Formula	Symmetry	System	Theory	Calculated band gap [eV]	experiment
orthorhombic ordered Cd0.5Zn0.5Se	Pmc21, #26	(010) face, thickness t = 14.4 Å	HSE06@PBE	2.09	bulk Cd0.5Zn0.5Se (alloy, F-43m): band gap = 2.1 eV (experimental value quoted from Adachi's 2009 compilation)